Simulation summary

* Al1 Ni1 P1 (P4/nmm): SCAN volume 13 Å³ per atom
* GdIr3Pt2 (P6/mmm): PBEsol volume 17 Å³ per atom
* Al7 Lu2 Mg1 (P-4m2): r²SCAN+D3(BJ)-ATM volume 20 Å³ per atom
* Ag1 Au6 Li1 Zn4 (I4/mmm): r²SCAN volume 16 Å³ per atom
* Al3 Co1 Ni1 Ru1 (P4mm), +2% (001) biaxial strain: PET-OMat-S (machine-learned potential) volume 13 Å³ per atom
* Ca1 N2 Sn1 (I-42d): PBEsol+D3(BJ) (remark: doubtful: it relaxed to a cell whose proportions differ from the given one's by over 8%) volume 15 Å³ per atom
* Ag1 Ca1 Mg1 Y1 (F-43m), ε_[110] = +1.2%, uniaxial: r²SCAN volume 26 Å³ per atom
* NiGe (P4/nmm), -1.5% biaxial strain in the (110) plane: HSE06 volume 13 Å³ per atom [experiment: unstrained NiGe (Pnma): volume = 13.40 Å³/atom (diffraction)]
* Ga2 Sc1 Sr1 Zn2 (P-3m1): r²SCAN volume 21 Å³ per atom
* In1 Lu1 Mg1 Sc1 (F-43m): HSE06 volume 24 Å³ per atom
* Cs2Li4PSb (Pmm2): optPBE-vdW volume 29 Å³ per atom
* C3 Ge1 Si4 (P-43m): LDA volume 12 Å³ per atom